DFT results

Formula	Symmetry	Functional	Result	experimental value
monoclinic Cr1 O6 Sb1 Sr2	P21/c, no. 14	r2SCAN+U	density 6.03 g/cc	-
orthorhombic Ag1 Sc1 Sr1 Te3	Pnma, no. 62	r2SCAN+rVV10	effective electron mass in the b direction 0.38 m0; electron effective mass along the a axis 1.3 m0; electron mass parallel to the c-axis 5.0 m0	-
orthorhombic Nb2 Pd3 S8	Pbam, no. 55	r2SCAN shifted to the HSE06 gap	calculated absorption edge offset above E_g 0.12 eV; photon energy hν at the 10 per micron onset of direct absorption 1.70 eV; direct-transition absorption coefficient α(589 nm) 28 per μm; theoretical maximum power conversion efficiency of a 0.5 μm thick solar cell from direct absorption 29.4 %	-
hexagonal Co6 La1 Sn4	P-6m2, no. 187	r²SCAN	net spin moment μ_S from a spin-orbit calculation 8.93 μB per formula unit	-
orthorhombic barium silicide	-	r²SCAN	formation energy per atom -0.5 eV/atom	formation enthalpy = -140 kJ/mol, or -0.484 eV/atom (powder, Knudsen effusion vapour pressures)
Mn2VSi	Fm-3m	r²SCAN	nearest-neighbour Mn–Si distance 2.44 Å; nearest-neighbour Mn–V distance 2.44 Å	-
tetragonal Al2 Cu5 Mn1	P4/mmm, no. 123	r²SCAN	manganese 3d density of states at the Fermi energy per eV per manganese atom 0.45; copper 3d density of states at the Fermi energy per eV per copper atom 0.077; aluminum 3p density of states at the Fermi energy per eV per aluminum atom 0.33	-
tetragonal Ag1 N2 P1	I-42d, no. 122	r²SCAN	principal EFG component V_zz at the Ag site 8.84 ×10²¹ V/m²; electric field gradient asymmetry η at the silver nucleus 0.00; principal EFG component V_zz at the P site -0.46 ×10²¹ V/m²; electric field gradient asymmetry η at the phosphorus nucleus 0.00; principal EFG component V_zz at the N site 5.64 ×10²¹ V/m²; electric field gradient asymmetry η at the nitrogen nucleus 0.56	-